We ran DFT (PBEsol) on Ti<sub>2</sub>AlN (No. 194) and found that its lattice constant a is 2.965 Å, its lattice constant c is 13.53 Å, its density is 4.409 g/cm³, its mean distance to the nearest neighbour is 2.250 Å, its shortest distance from N to its first shell of neighbours is 2.062 Å and its longest distance from N to its first shell of neighbours is 2.062 Å. When it is measured, a = 2.999, c = 13.65 Å and the density is 4.31 g/cm³ (ceramic).
We ran BLYP on SnWO<sub>5</sub> (No. 107) (pressure: 6 GPa) and found that its volume is 18.7 Å³ per atom.
We ran DFT-LDA on CuGaSeTe (No. 24) and found that its formation energy is -0.34 eV per atom.
We ran DFT (PBEsol) on AlBiFe2O6 (R3) (+1.5% [0001] uniaxial strain) and found that its hole mass (harmonic mean over directions) is 1.694 m_e, its largest spin moment on one atom is 3.649 μB, its energy relative to the unstrained cell is 1.021 meV/atom and its uniaxial stress, positive in tension is 2.214 GPa.
We ran SevenNet-l3i5 (machine-learned potential) on LiMgZnMn3O8 (R3m) (-2.25% biaxial strain in the (0001) plane, other dimensions held) and found that its energy relative to the unstrained cell is 10.38 meV/atom and its mean in-plane stress, positive in tension is -7.108 GPa.
When ZrNBr (No. 59) is calculated with rVV10 (remark: doubtful), the electron effective mass is 0.50 electron masses.
We ran optB88-vdW on graphite (C) (No. 194) ((0001)-plane biaxial strain: -2.4%) (remark: without LO-TO splitting) and found that its highest zone-center phonon is 1737 cm⁻¹. In experiments on unstrained C (graphite, P63/mmc), the highest zone-centre phonon is 1587 cm⁻¹ (single crystal, E1u mode, infrared-active).
We ran DFT (PBEsol) on CdCo<sub>3</sub>O<sub>4</sub> (No. 6) (remark: not the ground state) and found that its magnetic moment is 1.10 μB per atom.
We ran Stillinger-Weber (force field) on CdZn5S3Se3 (Cm) (remark: without LO-TO splitting) and found that its highest zone-center phonon is 440 cm⁻¹.
We ran MACE-MPA-0 (machine-learned potential) on Ga<sub>2</sub>AlNAs<sub>2</sub> (No. 156) and found that its lowest optical phonon at the zone centre (negative if imaginary) is 58.50 cm⁻¹.
We ran DFT (PBE) on Hf3ZrCN3 (R3m) (-1% uniaxial strain along [0001]) and found that its lattice constant a is 3.248 Å, its lattice constant c is 31.43 Å, its density is 11.81 g/cm³, its mean distance to the nearest neighbour is 2.266 Å, its shortest distance from Zr to its first shell of neighbours is 2.302 Å and its longest distance from Zr to its first shell of neighbours is 2.349 Å.
When Sr<sub>4</sub>Co<sub>6</sub>MoO<sub>16</sub> (No. 42) is calculated with PBE+U, the lattice constant a is 13.81 Å, the lattice constant b is 13.82 Å and the lattice constant c is 9.794 Å.